Calculations on Cd8Zn3PtTe12 in P1 with r2SCAN+rVV10 yield a volume per atom of 32.1 Å^3/atom.

Calculations on AlZn2Zr2 in Fdd2 with r²SCAN yield a volume per atom of 18.0 Å^3/atom.

Calculations on Sc2Se3 in Fddd (no spin) with r2SCAN+rVV10 yield a volume per atom of 23.8 Å^3/atom.

Calculations on Hf4C3N in R-3m with r²SCAN yield a volume per atom of 12.3 Å^3/atom.

With r2SCAN+rVV10, we obtain for ZrOsP in P-62m a volume per atom of 15.2 Å^3/atom.

Calculations on Ga5P3Te3 in Pc with r2SCAN+rVV10 yield a volume per atom of 24.5 Å^3/atom.

With r2SCAN+rVV10, we obtain for Ba4CoO6 in R-3c a volume per atom of 16.5 Å^3/atom.

Calculations on CuLa3GeS7 in P63 with r²SCAN yield a volume per atom of 23.0 Å^3/atom. Measurements on CuLa3GeS7 (P63) find a volume of 22.41 Å³/atom (296 K, diffraction).

With r²SCAN, we obtain for Ga2Cu2TeS3 in C2 a volume per atom of 20.6 Å^3/atom.

Calculations on ZrGeSb in P4/nmm with r²SCAN yield a volume per atom of 21.2 Å^3/atom.

With r²SCAN, we obtain for TiSrSi2O7 in Cmcm a volume per atom of 12.5 Å^3/atom.

Calculations on Hf8GeSi7 in P-1 with r²SCAN yield a volume per atom of 17.1 Å^3/atom.

Calculations on Nb3O2Te4 in C2/m with r2SCAN+rVV10 yield a volume per atom of 24.4 Å^3/atom.

Calculations on Ti5Si2C3 in R-3m with PBEsol yield a volume per atom of 12.1 Å^3/atom.

With r2SCAN+rVV10, we obtain for Rb2Ba3I8 in C2/m a volume per atom of 55.9 Å^3/atom.

With r2SCAN+rVV10, we obtain for Rb2SrSe2O6 in R-3m a volume per atom of 24.5 Å^3/atom.